Calculated properties

| Formula | Symmetry | Case | experimental value | Method | Remark | Result |
|---|---|---|---|---|---|---|
| trigonal Ag1 Au1 Cu2 | #156 | - | - | MACE-MPA-0 (machine-learned potential) | - | compression modulus 114 GPa |
| WMoRu6 | P-6m2 | - | - | PET-OMat-S (machine-learned potential) | - | volume per atom 14.3 Å^3/atom |
| rhombohedral Hf1 Sn3 Te8 | #166 | - | - | MACE-MPA-0 (machine-learned potential) | without LO-TO splitting | highest Γ-point phonon frequency 146 cm⁻¹ |
| orthorhombic Hg2 Se2 Sn1 Te1 | #44 | - | - | DFT-PBEsol | - | volume per atom 25.3 Å^3/atom |
| monoclinic H2 In1 K1 O2 | #6 | - | - | DFT-PBEsol | - | mean distance between the indium site and the 9 closest atoms 2.673 Å |
| Be2AlN2Cl | P-6m2 | - | - | GW (G0W0 from LDA) | - | calculated lowest direct bandgap 4.142 eV |
| hexagonal FeGe | P6/mmm | spins ferromagnetic | FeGe (cubic B20, P213): saturation moment per atom = 0.5 μB | DFT-PBE | - | total magnetic moment per atom 0.68 Bohr magnetons per atom |
| K2TeCl6 | P21/c | - | - | DFT (LDA) | - | calculated lowest direct bandgap 2.787 eV |
| hexagonal Ge3 Sr1 Ti1 Zn6 | #174 | - | - | BLYP | - | calculated energy gap 0.00 eV |
| cubic Ge1 Ti1 | #216 | - | - | MS2 | without LO-TO splitting | highest Γ-point phonon frequency 283 cm⁻¹ |
| trigonal Cd3 Mg2 S1 Se5 Zn1 | #156 | - | - | RPBE | - | calculated lowest direct bandgap 1.055 eV |
| Pb3STe2 | I4/mmm | - | - | PET-MAD-S 1.6 (machine-learned potential) | - | compression modulus 41 GPa |
| cubic Mn1 Se1 | #225 | under 3 GPa | Mn1 Se1 (P63mc) at ambient pressure: volume = 24.70 Å³/atom (diffraction) | DFT-PBEsol | - | volume per atom 17.3 Å^3/atom |
| Ga1 In5 Se2 Te4 | - | ultrathin sheet | - | DFT-PBE | - | electron affinity 3.86 eV |
| gamma-InSe | #160 | uniaxial strain ∥ [0001]: -1% | unstrained InSe (gamma (layered), R3m): highest zone-centre phonon = 227 cm⁻¹ (Raman) | SevenNet-0+D3(BJ) (machine-learned potential) | without LO-TO splitting | highest Γ-point phonon frequency 235 cm⁻¹ |
| cubic Al1 Mo1 Ru2 | #225 | - | - | DFT-PBEsol | - | lowest optical-branch frequency at the BZ center (negative for an imaginary mode) 150.0 cm⁻¹ |
| cubic Mg1 Pd1 | #221 | lattice parameters set to MgAu values | - | DFT-PBE | doubtful | electronic DOS in a window of about ±0.2 eV centered on the Fermi energy 0.431 states/eV per atom; Fermi velocity averaged over the Fermi surface 6.485 10⁵ m/s |
| monoclinic S5 Se3 Sn4 | #8 | Cm ordering, 54% unlike pairs | - | PBE+D3 | doubtful: it includes the strain energy of another functional's geometry | relative energy vs. the Cm ordering with 33% heteroatomic pairs -4.310 meV per atom |
| hexagonal Al2 O5 Zn2 | #194 | under 4 GPa | - | PBEsol+D3(BJ) | - | conduction-band effective mass 0.32 m₀ |
| monoclinic C1 N1 Ta1 V1 | #8 | - | - | DFT-PBE | - | volume per atom 10.2 Å^3/atom |
| HgZnSe2 | R3m | -1% biaxial strain in the (0001) plane | - | DFT-PBEsol | - | lowest optical-branch frequency at the BZ center (negative for an imaginary mode) 30.32 cm⁻¹ |
| orthorhombic Ca1 Sr1 | #51 | - | - | DFT-r2SCAN | - | vt (polycrystal) 1.827 km s⁻¹; elastic-constant Debye temperature TD 164.8 K |
| hexagonal O8 Pb6 Si1 | #186 | - | - | DFT-PBE | doubtful | mh* (harmonic average over directions) 2.438 m₀ |
| CsAgO | I4/mmm | started as I-4m2 | volume = 26.96 Å³/atom (diffraction) | DFT (LDA) | - | volume per atom 25.2 Å^3/atom |